Simulation summary

DFT-r2SCAN run on Mg2Pd3In (R-3m) finished: mean atomic volume = 18 Å^3/atom
DFT-HSE06 run on Dy2ZrS5 (Pnma) finished: mean atomic volume = 20 Å^3/atom
DFT-r2SCAN run on Li2FeF6 (P42/mnm) finished: mean atomic volume = 10 Å^3/atom
r2SCANh run on Cu2ZnSiTeSe3 (P1) finished: mean atomic volume = 22 Å^3/atom
DFT-r2SCAN run on Sr3AgZn (P2_1/m) finished: mean atomic volume = 35 Å^3/atom
DFT-r2SCAN run on Ba2GeSe (Cmcm) finished: mean atomic volume = 36 Å^3/atom
DFT-HSE06 run on YZnPO (R-3m) finished: mean atomic volume = 16 Å^3/atom
DFT-r2SCAN run on ordered Sn0.75Ge0.25O2 (Immm) finished: mean atomic volume = 11 Å^3/atom
DFT-r2SCAN run on Zr2Co2Pb (P4/mbm) finished: mean atomic volume = 18 Å^3/atom
DFT-r2SCAN run on Zr3TaC2N2 (R-3m) finished: mean atomic volume = 12 Å^3/atom
DFT-r2SCAN run on Sc3PbC (Pm-3m) finished: mean atomic volume = 19 Å^3/atom
DFT-r2SCAN run on Fe3Pd8 (I4/mmm) finished: mean atomic volume = 14 Å^3/atom
DFT-r2SCAN run on La2Cu5Ge3 (P4mm) finished: mean atomic volume = 18 Å^3/atom
r2SCAN+rVV10 run on Sc5Pt3 (P6_3/mcm) finished: mean atomic volume = 19 Å^3/atom
r2SCAN+D4 run on wurtzite gallium nitride finished: mean atomic volume = 11 Å^3/atom; vs experimental value: volume = 11.52 Å³/atom (diffraction)
r2SCAN+U+rVV10 run on K3NaFe2O8 (P-3m1) finished: mean atomic volume = 15 Å^3/atom